DFT results

NaCu7O4 (space group C2/m) by DFT (PBEsol) → mean atomic volume 13.3 Å³ per atom
Nb3WO8 (space group Immm, No. 71), -1.5% uniaxial deformation along [010] by SCAN → mean atomic volume 11.7 Å³ per atom
BaAu4Sb2 (space group R-3m, No. 166) by DFT (PBE) → mean atomic volume 25.4 Å³ per atom
elpasolite cesium silver antimony chloride by vdW-DF → mean atomic volume 32.7 Å³ per atom; vs measured: volume = 30.32 Å³/atom (213 K, diffraction)
Ni2GeSi (space group P21/m, No. 11), biaxial ε_∥ = +2%, (001) plane by DFT-LDA → mean atomic volume 12.3 Å³ per atom
Hf2ZrTiO8 (space group Pmm2, No. 25) by PET-OMAD-S (machine-learned potential) → mean atomic volume 13.3 Å³ per atom
lanthanum yttrium oxide (space group P3m1, No. 156), external pressure of 5 GPa by CHGNet 0.3.0+D3(BJ) (machine-learned potential) → mean atomic volume 14.4 Å³ per atom
CsSr2AsCl2 (space group P-6m2) by DFT (PBEsol) → mean atomic volume 33.2 Å³ per atom
Sn3SiGe4 (space group P-43m, No. 215), biaxial ε_∥ = -0.8%, (001) plane by GFN1-xTB (tight binding) → mean atomic volume 26.5 Å³ per atom
TaNbO5 (space group Pm, No. 6), biaxial ε_∥ = -1.2%, (010) plane by SevenNet-0+D3(BJ) (machine-learned potential) → mean atomic volume 13.8 Å³ per atom
Al3P2As (space group Imm2, No. 44), -0.75% uniaxial deformation along [001] by PET-OMat-S (machine-learned potential) → mean atomic volume 21.7 Å³ per atom
VNbS4 (space group Cmmm, No. 65) by DFT-LDA → mean atomic volume 17.9 Å³ per atom
Ga2AlN3 (space group Imm2, No. 44) by DFT (PBE) → mean atomic volume 11.4 Å³ per atom
Pt2In3Ga (space group P-4m2, No. 115), external pressure of 4.5 GPa by revPBE → mean atomic volume 21.2 Å³ per atom
SnWO5 (space group I4mm, No. 107), external pressure of 20 GPa by DFT (PBEsol) → mean atomic volume 14.7 Å³ per atom
Ti2Pt2GeSi (space group R3m, No. 160), biaxial ε_∥ = +0.8%, (0001) plane by MACE-MPA-0 (machine-learned potential) → mean atomic volume 17.7 Å³ per atom
InMn2AlSn2 (space group P4mm), spins alternating (100) planes by DFT-LDA → mean atomic volume 18.4 Å³ per atom
IGZO (space group R3m, No. 160), biaxial ε_∥ = +1%, (0001) plane by DFT (PBEsol) → mean atomic volume 11.8 Å³ per atom
h-BN (space group P63/mmc), +2% uniaxial strain along [11-20] by DFT-LDA → mean atomic volume 8.7 Å³ per atom; vs measured: unstrained BN (P63/mmc): volume = 9.04 Å³/atom (diffraction)
WMoN2 (space group P-3m1, No. 164), biaxial ε_∥ = +2%, (0001) plane by PET-OMat-S (machine-learned potential) → mean atomic volume 10.4 Å³ per atom
GdAgOSe (space group I41md, No. 109) by DFT (PBEsol) → mean atomic volume 19.0 Å³ per atom
MgAl (space group Fd-3m, No. 227) by PET-OMAD-S (machine-learned potential) → mean atomic volume 18.9 Å³ per atom
Cd2SSe (space group Pm, No. 6), -1% uniaxial deformation along [100] by DFT (PBEsol) → mean atomic volume 26.4 Å³ per atom
Ge3Bi2Te6 (space group R3m, No. 160), biaxial ε_∥ = +0.8%, (0001) plane by rev-vdW-DF2 → mean atomic volume 30.9 Å³ per atom; vs measured: unstrained Ge3Bi2Te6 (R3m): volume = 28.37 Å³/atom (diffraction)